Calculated properties

compound, space group, system, method, mean atomic volume [A^3/atom], lab value
Hg₉O, "R3̄m, #166", -, r2SCAN, 24.2, -
AgYS₂, "I4₁md, #109", -, r2SCAN, 22.0, -
sodium magnesium phosphate, "Pnma, #62", -, r2SCAN+rVV10, 10.9, "NaMgPO4 (P212121): volume = 10.93 Å³/atom (293 K, diffraction)"
CaZn₄O₅, "I4̄, #82", -, HSE06, 12.8, -
Li₂CoO₃, "C2/m, #12", -, HSE06, 7.9, -
Cs₃BiO₄, "Pnma, #62", -, r2SCAN+rVV10, 25.8, -
CsRu₂B₂, "I4/mmm, #139", -, r2SCAN, 20.7, -
RaPd₂Bi₂, "P4/nmm, #129", -, r2SCAN, 27.4, -
Hg₃Ga₂Te₅I₂, "Amm2, #38", -, r2SCAN+rVV10, 34.5, -
Dy₄Pd₅Bi₄, "P4̄3m, #215", -, r2SCAN, 23.5, -
CaLa2GeCl4, P-3m1, -, r2SCAN+rVV10, 29.2, -
Yb₂MgF₆, "I4/mmm, #139", spin-restricted, r2SCAN, 12.4, -
PSCl, "Cc, #9", -, rev-vdW-DF2, 26.7, -
Sc₂RuIn, "P4/mmm, #123", -, r2SCAN, 19.3, "volume = 19.23 Å³/atom (293 K, diffraction)"
HgTaO₃, "Amm2, #38", -, HSE06, 12.9, -
stannous chloride, "Fm3̄m, #225", -, r2SCAN+rVV10, 27.0, SnCl2 (Pnma): volume = 26.49 Å³/atom (diffraction)
Rb2Zr5Se6S2, P-3m1, -, r2SCAN, 24.2, -
Cs₂AgSnBr₄Cl₂, "I4/mmm, #139", -, r2SCAN, 33.0, -
Y₃Tl₅, "Cmcm, #63", -, r2SCAN+rVV10, 26.2, -
TlEr₂In₃O₉, "P6₃cm, #185", -, r2SCAN, 13.8, -
1:2 ordered perovskite barium calcium niobate, -, -, r2SCAN, 14.7, -
Ba₃Te₂O₉, "P6₃/mmc, #194", -, r2SCAN, 15.3, volume = 15.19 Å³/atom (diffraction)
cubic double perovskite barium magnesium tungstate, -, -, HSE06, 13.3, volume = 13.32 Å³/atom (diffraction)
Na₂Be(N₃)N, "Aea2, #41", -, r2SCAN, 11.9, -
Al2Se3, Cc, -, r2SCAN, 25.4, volume = 24.63 Å³/atom (diffraction)
Ca₃Pd, "Pnma, #62", -, r2SCAN, 31.5, -
Pt4Al5Si3, I-42m, -, r2SCAN, 16.5, -
sphene (calcium titanium silicate), "C2/c, #15", -, r2SCAN+rVV10, 11.4, volume = 12.44 Å³/atom (diffraction)
Nb₆PdHg, "Pm3̄, #200", -, LDA, 17.0, -
iodine trifluoride, "Cmcm, #63", -, r2SCAN+rVV10, 16.8, -
niobium triselenide, "Immm, #71", -, r2SCAN+rVV10, 22.5, NbSe3 (P21/m): volume = 21.24 Å³/atom (diffraction)
rhombohedral Sb2Te3, R-3m, -, r2SCAN+D4, 33.1, "volume = 31.97 Å³/atom (302 K, diffraction)"